Simulation summary

Compound  Space group  Case  experiment  Functional  Remark  Result
K5LiSe3  P-62m  pressurized to 1 GPa  -  r²SCANh  -  calculated band gap 2.4 eV
GaAl3O6  R-3  +2% biaxial strain in the (0001) plane, other dimensions held  GaAl3O6 (alloy, R-3c): band gap 7.88 eV (film, XPS energy-loss onset)  DFT-PBEsol  -  calculated Eg (direct) 4.365 eV
cubic SrTiO3  Pm-3m  -1% uniaxial strain along [110]  SrTiO3 (Pm-3m): electron mass 1.8 mₑ (roughly, a density-of-states mass, at light doping, below 9 K, from the electronic specific heat, on Nb-doped single crystals)  PW91  -  electron effective mass 0.57 m_e
In2AlAs2Sb  P3m1  -  -  r²SCAN+D3(BJ)  doubtful: it includes the strain energy of another functional's geometry  ΔEf -0.3 eV/atom
ZrTaSi2  Pmc21  -  -  vdW-DF-cx  doubtful: it includes the strain energy of another functional's geometry  ΔEf -0.7 eV/atom
NbW  I41/amd  -  -  DFT-r2SCAN  -  near-Fermi-level density of states (DOS, window half-width ≈ 0.4 eV) 0.671 states/eV per atom
RuCu  P-6m2  -  -  DFT-PBEsol  -  average volume per atom 13 Å3/atom
Ta3Se2S4  -  sheet  -  DFT-PBE  -  mean nearest-neighbour distance 2.507 Å; thickness between the outermost atoms 3.484 Å; a 5.855 Å; mean bond length between the Ta site and its 6 nearest neighbours 2.525 Å
Mg6ZnO7  R-3m  -  -  DFT-PBEsol  without LO-TO splitting  highest-frequency Γ mode without LO–TO splitting 682 cm^-1
GeO2  I-4m2  under biaxial strain of -1% in the (100) plane  -  PET-MAD-S 1.6 (machine-learned potential)  -  strain energy per atom 0.469 meV atom⁻¹; average in-plane stress (tensile positive) -0.359 GPa
cubic double perovskite Sr2GaSbO6  -  +2% (110) biaxial strain, out-of-plane dimension fixed  -  PET-MAD-S 1.6+D3(BJ) (machine-learned potential)  -  strain energy per atom 11.72 meV atom⁻¹; average in-plane stress (tensile positive) 7.372 GPa
BaPbO2  Pma2  uniaxial strain ∥ [100]: +3%  -  DFT (LDA)  -  calculated band gap 1.5 eV
SrFe2SnO6  P4/mmm  -  -  DFT-r2SCAN  -  spin polarization P close to the Fermi level 25.23 %; maximum atom-resolved spin moment 3.331 μB
Li2CuW2O8  P-1  uniaxial strain ∥ [100]: +1.5%  unstrained Li2CuW2O8 (P-1): volume 10.64 Å³/atom (diffraction)  PET-OMat-S (machine-learned potential)  -  average volume per atom 11 Å3/atom
Li6Hf2O7  C2/c  -  -  GLLB-SC  -  calculated band gap 7.8 eV
Ga3B2N5  I-4m2  +1.5% shear strain between [001] and [110]  -  DFT-r2SCAN  -  electron effective mass 0.34 m_e
LiVO2  I41/amd  -  -  DFT (LDA)  -  near-Fermi-level density of states (DOS, window half-width ≈ 0.4 eV) 0.564 states/eV per atom; maximum atom-resolved spin moment 1.405 μB
HgSn4S2Te3  I4mm  pressurized to 1 GPa  -  DFT (LDA)  -  average volume per atom 27 Å3/atom
ScInGaN3  Imm2  under biaxial strain of +2.4% in the (001) plane  -  B3LYP  -  calculated band gap 2.7 eV
KBiTi2O6  Fm-3m  pressurized to 8 GPa  -  SevenNet-0 (machine-learned potential)  -  average volume per atom 12 Å3/atom
cubic perovskite BaMoO3  -  under biaxial strain of -1% in the (110) plane  -  vdW-DF-C09  -  strain energy per atom 2.971 meV atom⁻¹; average in-plane stress (tensile positive) -3.624 GPa
Al5GaN6  P31m  uniaxial strain ∥ [0001]: -1.5%  -  DFT-PBEsol  -  lowest optical phonon frequency at Γ (imaginary shown as negative) 204.5 cm^-1; average high-frequency dielectric constant 4.722; mean long-wavelength refractive index 2.173; Δn (ne − no) 0.041
Fe2CoNi  I-4m2  -  -  DFT-PBE  -  near-Fermi-level density of states (DOS, window half-width ≈ 0.2 eV) 0.850 states/eV per atom; mean carrier speed at the Fermi energy 2.882 10⁵ m/s; spin polarization P close to the Fermi level -43.29 %; maximum atom-resolved spin moment 2.536 μB
CaHfO2F2  R3m  -  -  DFT-PBE  -  calculated band gap 4.6 eV